First-principles data

Ca3SrSb4S8F4 (space group P1, triclinic) by DD-r2SCANH with spin-orbit coupling → calculated band gap 1.95 eV
InBiNa2Se4 (space group P2/c, monoclinic) by DFT-HSE06 → calculated band gap 1.36 eV
Hf3N4 (space group Cmcm, orthorhombic) by DFT-HSE06 → calculated band gap 0.77 eV; vs measured: Hf3N4 (I-43d): band gap = 1.8 eV (at an unstated temperature, by x-ray absorption and emission)
Be7Zn2HgTe10 (space group C2, monoclinic) by DFT-HSE06 → calculated band gap 2.35 eV
ZnNH2F (space group I4mm, tetragonal) by TASK → calculated band gap 4.80 eV
CsZnAuTe2 (space group Cmme) by an optimally tuned hybrid with spin-orbit coupling → calculated band gap 2.50 eV
Be4GeTe5 (space group P3m1, trigonal) by DD-r2SCANH with spin-orbit coupling → calculated band gap 1.39 eV
stannite GaZn2CuSe4 (space group I-42m, tetragonal) by DD-RSH-CAM with spin-orbit coupling → calculated band gap 2.39 eV
SnIn3Cu2 (space group Fmm2, orthorhombic) by DFT-PBEsol → calculated band gap 0.00 eV
GaAgTl4Te4 (space group P-42m, tetragonal) by DFT-r2SCAN → calculated band gap 0.38 eV
InHgSbTe (space group P3m1, trigonal) by DFT-r2SCAN (remark: without spin-orbit coupling) → calculated band gap 0.00 eV
BAs (space group P42/mnm) by DFT-HSE06 → calculated band gap 1.34 eV; vs measured: BAs (F-43m): band gap = 1.8 eV (approximate value)